First-principles data

At the r²SCAN+rVV10 level, Pd6Te [No. 166] shows an average volume per atom of 16 Å³ per atom.
At the DFT-r2SCAN level, Sr5Tl3 [No. 140] shows an average volume per atom of 39 Å³ per atom.
At the DFT-r2SCAN level, WC-type TaC (no spin) shows an average volume per atom of 12 Å³ per atom. As measured, TaC (Fm-3m) has a volume of 11.04 Å³/atom (diffraction).
At the DFT-r2SCAN level, Sr4FeO6 [No. 15] shows an average volume per atom of 15 Å³ per atom.
At the DFT-r2SCAN level, Pd13Se2 [No. 2] shows an average volume per atom of 15 Å³ per atom.
At the HSEsol level, chalcopyrite ZnGeSb2 shows an average volume per atom of 28 Å³ per atom.
At the r²SCAN+rVV10 level, CaPb2 [No. 12] shows an average volume per atom of 29 Å³ per atom.
At the DFT-PBEsol level, anti-CdI2-type Ta2C shows an average volume per atom of 14 Å³ per atom. Experiment gives it a volume of 13.77 Å³/atom (293 K, diffraction).
According to DFT-r2SCAN, Sr2IrNbO6 [No. 14] (no spin) has an average volume per atom of 13 Å³ per atom.
According to DFT-r2SCAN, Sc11Ga20TcO48 [No. 1] has an average volume per atom of 11 Å³ per atom.
At the DFT-r2SCAN level, Sr3CoON2 [No. 123] shows an average volume per atom of 18 Å³ per atom.
At the DFT-r2SCAN level, Cu2ZnGeSe2S2 [No. 31] shows an average volume per atom of 20 Å³ per atom.